Simulation summary

r2SCAN+rVV10 gives GdIrI6 [C2, No. 5] a volume per atom of 37.6 Å3/atom. r²SCAN predicts that SrLa8Ir4 [C2/m, No. 12] has a volume per atom of 35.9 Å3/atom. r²SCAN predicts that Fe6Ga5 [C2/m, No. 12] has a volume per atom of 13.1 Å3/atom. r²SCAN gives La5AuZn2 [I4/mcm, No. 140] a volume per atom of 29.6 Å3/atom. r2SCAN+rVV10 gives K4OIBr [I4mm] a volume per atom of 32.0 Å3/atom. r2SCAN+rVV10 predicts that K3Nd2AcTe6 [C2/m] has a volume per atom of 38.2 Å3/atom. r²SCAN predicts that MgHfRuRh [F-43m, No. 216] has a volume per atom of 15.8 Å3/atom. r2SCAN+U predicts that NiMnO(BO3) [Pc, No. 7] has a volume per atom of 9.6 Å3/atom. r2SCAN+U gives cobalt metagermanate [R-3, No. 148] a volume per atom of 9.9 Å3/atom. When CoGeO3 (C2/c) is measured, the volume is 11.11 Å³/atom (diffraction). r²SCAN gives LaPtZn [P-6m2, No. 187] a volume per atom of 22.4 Å3/atom. r²SCAN predicts that Sc2CoRh [P4/mmm, No. 123] has a volume per atom of 16.1 Å3/atom. r²SCAN gives Sr2CrNpS6 [P21/c, No. 14] a volume per atom of 22.9 Å3/atom. r²SCAN gives La2YPdPt2Sn3 [Amm2, No. 38] a volume per atom of 23.2 Å3/atom. r²SCAN predicts that TiTaB4 [P6/mmm, No. 191] has a volume per atom of 8.8 Å3/atom. r²SCAN predicts that SmCu2In [Fm-3m, No. 225] has a volume per atom of 18.5 Å3/atom. In experiments on it, the volume is 19.07 Å³/atom (diffraction). r²SCAN predicts that zavaritskite (BiOF) [P4/nmm] has a volume per atom of 15.2 Å3/atom. Measurements on it find a volume of 14.66 Å³/atom (diffraction). r²SCAN predicts that Cs2S2O3 [P21/c, No. 14] has a volume per atom of 24.2 Å3/atom. r²SCAN gives MgInIO6 [P-31c] a volume per atom of 11.8 Å3/atom. r²SCAN gives CaCoIrAs2 [I-4m2] a volume per atom of 17.7 Å3/atom. r²SCAN predicts that ZnGa2Al2 [Ibam, No. 72] has a volume per atom of 17.7 Å3/atom. r²SCAN gives Zr2RhAu6 [C2/m] a volume per atom of 17.8 Å3/atom. r2SCAN+rVV10 predicts that NaLiGaBr3 [P21/m, No. 11] has a volume per atom of 27.5 Å3/atom. r²SCAN gives HfMnGe [I4/mmm, No. 139] a volume per atom of 16.8 Å3/atom. r2SCAN+rVV10 gives C18H20N8NiO2 [P-1, No. 2] a volume per atom of 9.1 Å3/atom. r2SCAN+rVV10 predicts that Y8P3Te4S [R-3m] has a volume per atom of 25.5 Å3/atom. r²SCAN predicts that Sc3Fe4P4 [Immm, No. 71] has a volume per atom of 14.0 Å3/atom. r2SCAN+rVV10 gives Ag2AuGeSe4 [I-4, No. 82] a volume per atom of 25.1 Å3/atom. r2SCAN+U gives MnScF7 [P21, No. 4] a volume per atom of 12.0 Å3/atom. r²SCAN predicts that ScNiSn2 [Cmcm, No. 63] has a volume per atom of 19.5 Å3/atom. r²SCAN predicts that Ti2V2Al [C2/m, No. 12] has a volume per atom of 15.7 Å3/atom. r²SCAN gives ScPdAu [Cmcm, No. 63] a volume per atom of 17.8 Å3/atom. r2SCAN+rVV10 gives K2H4TeO6 [C2/c] a volume per atom of 12.7 Å3/atom.